Computed values

Cu2InSe2S (Cc) was studied in HSE06, where its volume per atom equals 22.1 Å^3/atom.
Within r2SCAN+rVV10, GaSiO3 (I4_1/a) is found to have a volume per atom of 15.1 Å^3/atom.
Within HSE06, Ga4As2O9 (Pbam) is found to have a calculated smallest direct band-gap energy E_g,dir of 4.90 eV.
Hf2TiC3 (P-3m1) was studied in r2SCAN, where its elastic shear modulus equals 189 GPa and its Young's modulus (Y) equals 453 GPa.
gamma-Y2Si2O7 was studied in PBEsol ΔSCF, scaled to measurement, where its predicted lowest Ce³⁺ 4f → 5d excitation energy equals 3.67 eV.
a (001)-oriented V3O5 surface (P2/c) was studied in r2SCAN+U (remark: with the H2O split), where its H2O adsorption energy (ΔE_ads) at a cationic metal or metalloid center equals -1.57 eV and its ΔΔE_ads(H2O − NH3) at a metal/metalloid ion site equals -0.21 eV.
Within DD-RSH-CAM, BeO (P42/mnm) is found to have a calculated band gap of 11.32 eV. Measurements on BeO (wurtzite, P63mc) find a band gap of 10.6 eV.
LaTa2Ge2 (I4/mmm) was studied in r2SCAN, where its calculated density equals 10.36 g/cc, its energy above the convex hull of competing phases equals 21 meV/atom, its atomisation energy per atom equals 6.12 eV atom⁻¹ and its density of states at the Fermi level equals 0.32 per eV per atom.
a (01-12)-oriented TbCuO2 surface (R-3m) was studied in r2SCAN, where its H2O adsorption energy (ΔE_ads) at a cationic metal or metalloid center equals -0.90 eV, its NH3 adsorption energy (ΔE_ads) at a cationic metal or metalloid center equals -0.91 eV and its ΔΔE_ads(H2O − NH3) at a metal/metalloid ion site equals 0.01 eV.
Within RPBE, the (112) surface of Cu2CdSnTe4 (I-4) is found to have a H adsorption energy (RPBE) of -0.23 eV, an E_ads of OOH (RPBE) of 3.853 eV and a ΔE(*H) − ΔE(*OOH) (GGA-RPBE) of -4.08 eV.
ZrCuCd (P4/nmm) was studied in r2SCAN, where its B_0 equals 98 GPa.
Hf3Te2 (I4/mmm) (NM calculation) was studied in r2SCAN+rVV10, where its E_form equals -0.71 eV atom⁻¹.
BaSr3Ca4Co4(PO4)8 (P1) was studied in r2SCAN+U, where its B_0 equals 82 GPa.
Within r2SCAN, a (001)-oriented LaFe2Ge2 surface (I4/mmm) is found to have an electron work function of 2.06 eV.
Within HSE06, Cd2ZnTe2Se (Cmc2_1) is found to have a calculated smallest direct band-gap energy E_g,dir of 1.75 eV and a calculated E_g (with SOC) of 1.52 eV.
Ba12La7ScTi8Nb8O60 (P3m1) was studied in r2SCAN, where its E_form equals -3.36 eV atom⁻¹.
a (112)-oriented Ni6CuAl surface (P4/mmm) (slab: large) was studied in r2SCAN, where its r2SCAN E_ad(CH3) equals 0.24 eV.
The (301) surface of RbVN2 (I-42d) was studied in r2SCAN (remark: perhaps lowered by a distortion), where its E_surf equals 1.38 J m-2.
Within r2SCAN, the (20-21) surface of SrCd2As2 (P-3m1) is found to have an E_surf of 0.60 J m-2.
Within RPBE, the (111) surface of Pd3Se4 (Fd-3m) is found to have an O adsorption energy (RPBE) of 1.95 eV, an E_ads of CO (RPBE) of -0.96 eV and a ΔE(*O) − ΔE(*CO) (GGA-RPBE) of 2.903 eV.
zincblende GaAs (F-43m) was studied in HSE06, where its magnetization M equals 0.00 μB/atom.
A Cu interstitial in Cu2CdGeTe3Se (Cm) was studied in the study of a defect (r2SCAN+rVV10, against HSE06's band edges), where its defect formation energy at mid-gap under the most favorable growth conditions equals 1.06 eV and its formation energy of the interstitial with the Fermi level at midgap, referenced to the pure element equals 0.93 eV.
Within r2SCAN, ScFe6Al6 (Immm) is found to have a calculated density of 5.06 g/cc, an energy above the convex hull of competing phases of -16 meV/atom, an atomisation energy per atom of 4.47 eV atom⁻¹ and a density of states at the Fermi level of 0.42 per eV per atom.
Sr3Si2As4 (C2/c) was studied in G0W0 with spin-orbit coupling, where its calculated band gap equals 1.87 eV.